Mg2CdZn2CuO6 [Cm] by MACE-MPA-0 (machine-learned potential) -> mean atomic volume 12.9 Å^3/atom
BaSrSnTiO6 [Pmmm] by MACE-MPA-0 (machine-learned potential) -> mean atomic volume 13.4 Å^3/atom
Mg2GeSiN4 [P2_1] by PBEsol -> mean atomic volume 11.2 Å^3/atom
Ca2Ti2O5S [Amm2] by SevenNet-0 (machine-learned potential) -> mean atomic volume 14.4 Å^3/atom
Ti2TaNbO8 [C222] by MACE-MPA-0 (machine-learned potential) -> mean atomic volume 12.5 Å^3/atom
γ-titanium aluminide by PET-MAD-S 1.6 (machine-learned potential) -> mean atomic volume 16.1 Å^3/atom
La3Sc [Pm-3m] by PBEsol -> mean atomic volume 31.5 Å^3/atom
SrLi4CTe [R3m] by PBE -> mean atomic volume 18.2 Å^3/atom
Cu3In2AlO6 [C2/m] by PBEsol -> mean atomic volume 12.4 Å^3/atom
TaWN2 [Imm2] by PBEsol -> mean atomic volume 10.4 Å^3/atom
Li2CdZnP2 [R3m] by PBE -> mean atomic volume 17.5 Å^3/atom
TlInTe5 [I-4] by PBEsol -> mean atomic volume 33.2 Å^3/atom
AlInGa2Sb4 [Pm] by r2SCAN -> mean atomic volume 30.5 Å^3/atom
Rh2CdPb3 [Fmm2] by PBE -> mean atomic volume 22.1 Å^3/atom
aluminum arsenide [I-4m2] by PBEsol -> mean atomic volume 22.9 Å^3/atom; vs experimental value: AlAs (F-43m): volume 22.67 Å³/atom (diffraction)
Cs2LiGaCl6 [R-3m] by PBEsol -> mean atomic volume 25.8 Å^3/atom
Mg2InAl3O8 [Cm] by MACE-MPA-0 (machine-learned potential) -> mean atomic volume 10.7 Å^3/atom
rock-salt lead(II) selenide [Fm-3m] by LDA -> mean atomic volume 27.0 Å^3/atom; vs experimental value: volume 28.45 Å³/atom (120 K, diffraction)
GaAl3SbAs3 [Pm] by PBEsol -> mean atomic volume 24.3 Å^3/atom
CdZnTe2 [P3m1] by Stillinger-Weber (force field) -> mean atomic volume 31.0 Å^3/atom
Cu2AlBSe4 [I-4] by PET-OMat-S (machine-learned potential) -> mean atomic volume 19.7 Å^3/atom
zinc-blende boron phosphide by CHGNet 0.3.0 (machine-learned potential) -> mean atomic volume 11.7 Å^3/atom; vs experimental value: volume 11.68 Å³/atom (diffraction)
Zr2Se3S [Cm] by PET-OMat-S+D3(BJ) (machine-learned potential) -> mean atomic volume 23.8 Å^3/atom
Sn3PbTe4 [Pm-3m] by PBE -> mean atomic volume 33.6 Å^3/atom